Calculated properties

| Formula | Space group | System | Theory | Remark | Calculated E<sub>gap</sub> [eV] | experimental value |
|---|---|---|---|---|---|---|
| CaBiPO<sub>6</sub> | P312 | - | CAM-B3LYP | - | 6.06 | - |
| C<sub>8</sub>H<sub>9</sub>NOS | P-1 | pressurized to 3 GPa | r2SCAN+D3(BJ) | - | 3.54 | - |
| Ca<sub>3</sub>Ir<sub>2</sub>O<sub>6</sub> | R-3c | lattice parameters set to Ca<sub>3</sub>Co<sub>2</sub>O<sub>6</sub> values | DFT (PBEsol) | - | 0.00 | - |
| SnMg<sub>3</sub>O<sub>4</sub> | R-3m | - | HSE06 hybrid DFT | - | 0.85 | - |
| Ba4SnGeBi4 | Cm | +1.2% biaxial strain in the (010) plane | DFT (PBEsol) | - | 0.00 | - |
| HfIrSb | P4/nmm | - | DFT (PBEsol) | - | 0.00 | - |
| Nb<sub>4</sub>W<sub>5</sub> | I4/mmm | - | HSE06 hybrid DFT | - | 0.00 | - |
| Hf<sub>2</sub>S<sub>3</sub>Te | C2/m | - | HSE06+D3(BJ) | - | 0.45 | - |
| Sr4SiGe3 | Cm | - | r2SCAN meta-GGA | - | 0.00 | - |
| YIn3B4O12 | R32 | at 16 GPa | evGW@r2SCAN | - | 7.12 | - |
| InP | P6<sub>3</sub>/mmc | - | HSE06 hybrid DFT | - | 0.00 | InP (zincblende, F-43m): band gap = 1.34 eV (298 K, direct) |
| Au7AgCoSn3 | Imm2 | - | HISS | - | 0.00 | - |
| AgCd<sub>2</sub>AlSe<sub>4</sub> | Cm | - | M11 | - | 5.95 | - |
| LaZnSi2 | P21/m | - | BEEF-vdW | - | 0.00 | - |
| BaSrLi2Sb2 | P-3m1 | - | HSEsol | - | 1.16 | - |
| ZrPt<sub>3</sub>Ge<sub>2</sub>Si<sub>2</sub> | Pm | lattice parameters set to ZrNi<sub>3</sub>Ge<sub>2</sub>Si<sub>2</sub> values | HSE03+SOC | - | 0.00 | - |
| CTe2 | P42/mnm | at 2 GPa | PBEsol+D3(BJ) | - | 0.00 | - |
| UAu<sub>2</sub> | Cmmm | (001) biaxial strain, ε = +3% | HSE06 hybrid DFT | - | 0.00 | - |
| C<sub>12</sub>Cl<sub>8</sub>N<sub>4</sub>S<sub>2</sub> | C2/m | pressurized to 3 GPa | r2SCAN+D3(BJ) | doubtful: the gap is so narrow that the bands may be crossed or inverted | 0.14 | - |
| Ba2In2O5 | Ima2 | - | HSE06 hybrid DFT | - | 2.19 | optical gap = 2.94 eV (at an unstated temperature, by diffuse reflectance spectroscopy, on a polycrystal) |
| CuZr | Pm-3m | +1.5% uniaxial strain along [111] | AM05 | - | 0.00 | - |
| NiAgCu<sub>2</sub>Al<sub>6</sub> | P3m1 | - | HSE03+SOC | - | 0.00 | - |
| Hg<sub>3</sub>Zn<sub>2</sub>S<sub>5</sub> | I-4m2 | under uniaxial strain of +1% in the [001] direction, other dimensions fixed | HSE06 hybrid DFT | - | 1.24 | - |
| Sn<sub>4</sub>Se<sub>3</sub>Te | - | nanosheet, both in-plane lattice constants changed by +1.5% | DFT-LDA | - | 1.08 | - |
| C<sub>10</sub>H<sub>4</sub>Cl<sub>4</sub>N<sub>2</sub>O<sub>2</sub> | C2/c | pressurized to 1.5 GPa | DFT-LDA | - | 2.21 | - |
| Na<sub>2</sub>SrSe<sub>2</sub> | P-3m1 | (11-20) biaxial strain, ε = +1% | HSE06 hybrid DFT | - | 3.26 | - |
| FePd8Cu2 | C2/m | -2% biaxial strain in the (001) plane | HSE06 hybrid DFT | - | 0.00 | - |
| Ag<sub>2</sub>CdSiSTe<sub>3</sub> | P1 | P1-ordered, unlike-pair fraction 50% | DFT (PBEsol) | - | 0.24 | - |
| PbCd2SSe2 | Cm | on the lattice of HgCd2SSe2 | DD-RSH-CAM | - | 2.31 | - |
| AgGaSe<sub>2</sub> | Ibam | - | WC | - | 1.02 | AgGaSe2 (I-42d): band gap = 1.8 eV |
| SrCuS2 | P4/mmm | - | N12-SX | - | 0.00 | - |
| PbSn<sub>2</sub>ZnTe<sub>4</sub> | P4mm | pressurized to 8 GPa | MS-B86bl | - | 0.00 | - |